DFT results

compound & space group & case & experiment & functional & remark & result \\
\hline
tetragonal BaO2 & I4/mmm & (001) surface, 13.5 Å film & - & HSE06@PBE & - & calculated minimum vertical band gap 4.051 eV \\
t-hafnium(IV) oxide & - & Vac_O⁰ defect, biaxially strained by -3% in the (001) plane, cell of 24 atoms & undoped HfO2 (amorphous): band gap = 5.7 eV (electron energy loss spectroscopy) & optB86b-vdW & - & calculated largest energy gap near the Fermi level 2.598 eV; calculated ε(lowest unoccupied) − ε(highest occupied) 1.432 eV \\
CuSn₃O₄ & - & atomically thin sheet & - & PBE+D3(BJ) & - & DOS near E_F (about ±0.4 eV) 0.226 states/eV per atom \\
tetragonal TiVO₄ & I-4m2 & (100) facet, 7.5 Å slab & - & r2SCAN meta-GGA & - & largest atomic spin magnetic moment 0.839 μB \\
chromium(II) telluride & - & thin (10-10)-oriented layer, ca. 10 Å thick & - & HSE06 hybrid DFT & - & net magnetic moment μ 2.00 μ_B/atom \\
cubic ordered Al₀.₇₅Ga₀.₂₅N & Pm-3m & Ti_Ga defect, on 1 of 4 sublattice sites & Al0.75Ga0.25N (alloy, wurtzite, P63mc): band gap = 5.25 eV (film, 300 K, deep-UV photoluminescence) & HSE06 hybrid DFT & - & calculated largest energy gap near the Fermi level 2.893 eV; calculated ε(lowest unoccupied) − ε(highest occupied) 0.483 eV; net μ_spin per cell 1 μB; largest atomic spin magnetic moment 0.820 μB \\
cubic Laves phase Be₂Cu & - & Zn_Cu defect, on 1 of 8 sublattice sites & - & GGA-PBE & - & substitutional energy 0.26 eV \\
rhombohedral GaBP₂ & R3m & P_B⁰ defect, periodic cell with 28 atoms & - & r2SCAN meta-GGA & - & average outward relaxation of the first-neighbor shell around the defect 0.271 Å; displacement d_max of the most displaced host atom 0.375 Å \\
TaWMoSi6 & Fmm2 & neutral Si vacancy (next to 3 Mo, 5 Si, 1 Ta and 1 W), 27-atom cell, from the pure elements & - & rSCAN & doubtful: it includes the strain energy of another functional's geometry & formation energy E_f 2.73 eV \\
titanium(III) nitride & - & (001) facet, 8.4 Å slab & - & r2SCAN meta-GGA & doubtful: it includes the strain energy of another functional's geometry & surface energy σ 1.51 J/m^2 \\
orthorhombic NaLiAu₂Ge₂ & Imm2 & Vac_Au⁰ defect, periodic cell with 24 atoms & - & GGA-PBE & - & DOS near E_F (about ±0.4 eV) 0.281 states/eV per atom \\
NbCrN & P4/nmm & Ti substituting for Cr, 1 in 8 & - & GGA-PBE & - & substitutional energy -0.48 eV \\
tetragonal Ca₂TiSnO₆ & I4/m & - & - & PBEsol+U & - & m_e* 0.63 m_0 \\
monoclinic Sc₂GeSiO₇ & Cm & - & - & r2SCAN meta-GGA & - & m_e* 2.17 m_0 \\
Zn5HgSe2Te4 & P3m1 & - & - & PBEsol+D3(BJ) & - & calculated ε(lowest unoccupied) − ε(highest occupied) 0.000 eV \\
cubic Ta₆Ni₁₆Si₇ & Fm-3m & - & - & GGA-PBEsol & - & formation energy -0.67 eV atom⁻¹ \\
orthorhombic ordered Hf₀.₅Ti₀.₅Si & Pmc2₁ & (010) facet, 10.3 Å slab & - & r²SCAN+SOC & - & DOS near E_F (about ±0.2 eV) 0.643 states/eV per atom \\
trigonal MoSi₃C₄ & P3m1 & (11-20) facet, 6.2 Å slab & - & rev-vdW-DF2 & - & electron affinity 4.95 eV \\
BeNi & Pm-3m & (110) surface, 5.5 Å film & - & GGA-PBEsol & - & surface energy σ 2.61 J/m^2 \\
trigonal ordered Cd₀.₅Hg₀.₅S & P3m1 & (11-20) facet, 4.2 Å slab & - & GGA-PBEsol & - & surface energy σ 0.26 J/m^2 \\
Fe3NiP2 & Pmn21 & (100) surface, 3.5 Å film & - & GGA-PBEsol & - & average nearest-neighbour interatomic distance 2.232 Å; separation of the film's two opposite outermost atomic planes 2.222 Å; separation of the closest pair of atoms 2.186 Å \\
monoclinic TiSn₃S₇Se & Cm & - & - & PBE+D3(BJ) & - & calculated bandgap 0.35 eV \\
rhombohedral ordered AlAs₀.₅Sb₀.₅ & R3m & Hᵢ⁰ defect, 28 atoms per supercell, pure elements as reference & - & revPBE+D3(BJ) & doubtful: it includes the strain energy of another functional's geometry & formation energy E_f 0.83 eV \\
TiAu₂ & - & thin (001)-oriented layer, about 13 Å thick, with mercury in place of the outermost gold & - & GGA-PBEsol & doubtful & spin polarization near the Fermi level 1.02 % \\